(100) ordered SrSe0.8Te0.2 surface (space group I4/m, #87), 19.9 Å thin film by GAM (remark: doubtful: it includes the strain energy of another functional's geometry) -> γ_surf 0.4 J m-2
Ca3Ag2Al9 (space group C2/m, #12), Ge substitutional on Al (Ge_Al) (8-fold site), substituted fraction x = 1/18 by MS-PBEl -> density of states within about 0.4 eV of the Fermi energy 0.311 states/eV per atom
Zn4Al3 (space group P6_3/m, #176), neutral Zn vacancy (V_Zn) (next to 3 Al and 9 Zn), 28-atom supercell by HISS -> density of states within about 0.4 eV of the Fermi energy 0.303 states/eV per atom
(100) ordered Rb0.5K0.5BiO2 surface (space group C2, #5), 13.1 Å thin film by HSE06 hybrid DFT -> E_vac − E_VBM 5.5 eV
SrZnBiH (space group P3m1), (11-20) surface, 6.7 Å film by r2SCAN meta-GGA -> E_vac − E_VBM 4.3 eV
(11-20) BaSrPt surface (space group P3m1, #156), 6.6 Å thin film by HSE06 hybrid DFT (remark: doubtful: it includes the strain energy of another functional's geometry) -> γ_surf 0.5 J m-2
TlBiSSe (space group R3m, #160), Pt substitutional on Tl (Pt_Tl), substituted fraction x = 1/7 by DFT (PBEsol) -> calculated widest gap in the density of states around E_F 0.213 eV, calculated E_gap (HOMO-LUMO) 0.000 eV; vs experiment: undoped TlBiSSe (trigonal layered, hexagonal setting, S/Se disordered, R-3m): band gap 0.03 eV (2 K, infrared magneto-transmission)
BaAgO2 (space group Cmmm) by HSE06 hybrid DFT -> density of states within about 0.4 eV of the Fermi energy 0.132 states/eV per atom, arithmetic mean of the Voigt and Reuss shear moduli 48.79 GPa, Young's modulus (Voigt–Reuss–Hill average) 124.5 GPa, Hill-averaged Poisson ratio 0.276, longitudinal sound speed in the polycrystalline material 4.783 km/s, polycrystalline transverse sound velocity 2.663 km/s
(100) CoAg3Cu2 surface (space group C2/m, #12), 16.4 Å thin film by HSE06 hybrid DFT (remark: doubtful: it includes the strain energy of another functional's geometry) -> γ_surf 1.1 J m-2
ordered Mg1.5Zn0.5IrSi (space group P3m1, #156), Cd substitutional on Mg (Cd_Mg) (next to 4 Ir, 4 Mg and 3 Si), substituted fraction x = 1/12 by optB88-vdW (remark: doubtful: it includes the strain energy of another functional's geometry) -> substitution energy 0.7 eV
(110) BaPdSn surface (space group P2_13, #198), 10.0 Å thin film by HSE06 hybrid DFT -> density of states within about 0.2 eV of the Fermi energy 0.338 states/eV per atom
HfTi5C3 (space group C2/m), neutral C vacancy (site 4 of 4), 36-atom cell, from the pure elements by r2SCAN+SOC (remark: doubtful: it includes the strain energy of another functional's geometry) -> formation energy E_f 2.8 eV
Pt2PdAu9 (space group P4/mmm, #123), neutral Au vacancy (V_Au) (site 1 of 4), 24-atom supercell by r2SCAN meta-GGA -> density of states within about 0.4 eV of the Fermi energy 0.433 states/eV per atom
BaIr2O6 (space group P-31m, #162), neutral O self-interstitial (O_i), 27-atom supercell by TM -> density of states within about 0.4 eV of the Fermi energy 0.585 states/eV per atom
ordered Mg0.25Cd0.25Hg0.5Se (space group I-42m, #121), Tl substitutional on Cd (Tl_Cd), substituted fraction x = 1/4 by HSE06 hybrid DFT -> substitution energy 1.5 eV
Pb3SnS4 (space group Pm, #6), neutral Sn self-interstitial (Sn_i), 32-atom supercell by HSE06 hybrid DFT -> calculated widest gap in the density of states around E_F 0.525 eV, calculated E_gap (HOMO-LUMO) 0.000 eV
ordered In0.5Ga0.5P0.5Sb0.5 (space group I2_12_12_1, #24), S substitutional on P (S_P), substituted fraction x = 1/8 by r2SCAN+D3(BJ) (remark: doubtful) -> substitution energy 0.1 eV
PbSn2CdTe4 (space group Pmmm, #47) by r2SCAN meta-GGA -> cell volume per atom 32 Å3/atom
(100) YSc4N5 surface (space group I4/m, #87), 3.6 Å thin film by DFT (PBEsol) -> γ_surf 1.7 J m-2
Zr3HfTi2Pd6 (space group Cmmm, #65) by DFT (PBEsol) -> density of states within about 0.4 eV of the Fermi energy 1.028 states/eV per atom, highest zone-center phonon frequency of the computed cell 257.9 cm^-1, mixing enthalpy with respect to P4/mmm ZrTiPd2 and P4/mmm ZrHfPd2 3.887 meV per atom
BeSnPAs (space group Cc) by r2SCAN meta-GGA -> a-axis length 7.793 Å, unit-cell edge length b 7.793 Å, c-axis lattice parameter 6.755 Å
(11-20) SrAgBi surface (space group P6_3mc, #186), 9.8 Å thin film by HSE06 hybrid DFT (remark: doubtful: it includes the strain energy of another functional's geometry) -> γ_surf 0.6 J m-2
Ga2SeTe2 (space group Cc, #9), Cl substitutional on Se (Cl_Se), substituted fraction x = 1/6 by PBEsol+D3 (remark: doubtful: it includes the strain energy of another functional's geometry) -> substitution energy -0.1 eV
Hf6C5O (space group C2/m, #12) by HSE06 hybrid DFT -> calculated bandgap 0.0 eV